Calculated properties

## trigonal Al2 B1 N4 Sc1 [#156], on the lattice of GaAl2BN4
revTPSS results
electron effective mass m*: 0.76 m_0

## HfTi3O8 [P2/m], -1.5% biaxial strain in the (001) plane
GGA-PBE results
remark: doubtful
electron effective mass m*: 0.88 m_0

## cubic Bi1 Cl6 Tl3 [#225]
GGA-PBEsol results
electron effective mass m*: 0.66 m_0

## trigonal Ge1 O8 Si2 Zr1 [#156]
revTPSS results
electron effective mass m*: 0.66 m_0

## rhombohedral Cl6 Cs4 Pb1 [#167]
GGA-PBE results
electron effective mass m*: 1.21 m_0

## rhombohedral ordered ZnSn₀.₅Si₀.₅O₃ [#146]
GGA-PBEsol results
electron effective mass m*: 0.25 m_0

## tetragonal Pb3 Se2 Sn2 Te3 [#107], +3% uniaxial strain along [110]
r2SCAN meta-GGA results
electron effective mass m*: 0.34 m_0

## defect chalcopyrite CdGa₂Se₄ [#82], +4.5% biaxial strain in the (001) plane
r2SCAN meta-GGA results
electron effective mass m*: 0.16 m_0
lab value: unstrained CdGa2Se4 (I-4): electron mass = 0.14 m_e (single crystal, 13 K, analysis of measured exciton spectra)